compound & space group & system & method & remark & energy of formation [eV/atom] & experiment \\
\hline
cubic InMnF$_4$ & P$\bar{4}$3m, #215 & - & DFT (PBE) & not the ground state & -2.1 & - \\
NiAg3 & Pm-3m & - & DFT (PBEsol) & - & 0.2 & - \\
AgIn2 & Fm-3m & - & PET-OMat-S (machine-learned potential) & - & 0.0 & - \\
SnGe2SiO8 & Imm2 & - & vdW-DF-C09 & doubtful: it includes the strain energy of another functional's geometry & -2.1 & - \\
6H-SiC & - & started as P63mc & DFT-LDA & - & -0.3 & formation enthalpy = -65.2 kJ/mol (6H, 298 K) \\
BaPbP & P-6m2 & - & MACE-MPA-0 (machine-learned potential) & - & -0.5 & - \\
trigonal LaLuO$_3$ & P3m1, #156 & - & SCAN & doubtful: it includes the strain energy of another functional's geometry & -3.7 & - \\
tetragonal MnNbO$_4$ & I$\bar{4}$m2, #119 & - & DFT (PBEsol) & doubtful: it includes the strain energy of another functional's geometry & -2.2 & - \\
monoclinic Ho$_7$Cr$_4$Sn$_{13}$ & Pm, #6 & - & DFT (PBE) & - & -0.3 & - \\
orthorhombic MgNb$_2$O$_6$ & Cmmm, #65 & - & DFT-LDA & doubtful: it includes the strain energy of another functional's geometry & -3.2 & MgNb2O6 (Pbcn): formation enthalpy = -2576 kJ/mol, or -2.966 eV/atom (powder, DSC heat of reaction of MgO with Nb2O5) \\
LaIn2SiGe & I4mm & - & SevenNet-0 (machine-learned potential) & - & -0.3 & - \\
tetragonal K$_2$SrH$_2$Br$_2$ & P4/mmm, #123 & - & MACE-MPA-0+D3(BJ) (machine-learned potential) & - & -1.3 & - \\
TiZrCN & R3m & - & DFT (PBEsol) & - & -1.4 & - \\
monoclinic GaAl$_6$SbAs$_6$ & Cm, #8 & - & AM05 & - & -0.4 & - \\
monoclinic Mo$_2$Ti$_2$CN & Pm, #6 & - & DFT (PBE) & - & -0.7 & - \\
orthorhombic FeSb$_2$ & Pnnm, #58 & started as Pnnm & rVV10 & - & 0.1 & formation enthalpy = -15.1 kJ/mol, or -0.0522 eV/atom (298 K) \\